Simulation summary

Within r2SCAN, neutral hafnium on the titanium site in Hf₂Zr₂TiN₅ (R3m) (simulation box of 40 atoms) is found to have a mean radial shift ⟨Δr⟩ of the defect's first neighbours (negative if inward) of 0.026 Å and a greatest distance moved by any host atom of 0.045 Å. As measured, MoS2 (P63/mmc) has an electron affinity of 4 eV. A two-dimensional (2D) nanosheet of 3R-molybdenum disulfide (1-layer) was studied in r²SCAN+rVV10, where its electron affinity χ equals 4.23 eV. Neutral selenium on the lead site (site 3 of 3) in PbSnSe₂ (P1) (24-atom cell, μi = μi(pure element)) was studied in PBEsol, where its ΔEf equals 2.10 eV. A two-dimensional (2D) nanosheet of WMoS₂Te₂ (Cm) (1-layer) was studied in r²SCAN+D3(BJ) (remark: doubtful), where its electron affinity χ equals 4.73 eV. Measurements on Se (P21/c) find a volume of 30.28 Å³/atom (diffraction). Within PBEsol+D3(BJ), selenium (Pm3̄m) is found to have a volume of 20.9 Å³/atom. Aluminum-site titanium in InGaAl₂O₆ (P3̄m1) (1-in-8 replacement) was studied in PBEsol, where its substitution energy equals 1.36 eV. the (010) NaAgCo₂O₄ surface (C2/m) (film thickness 7.2 Å) was studied in PBEsol, where its surface formation energy equals 1.47 J m-2. A two-dimensional (2D) nanosheet of WMo₂ReS₈ was studied in LDA (remark: doubtful), where its near-Fermi-level density of states (DOS, window half-width ≈ 0.4 eV) equals 0.354 states/eV per atom.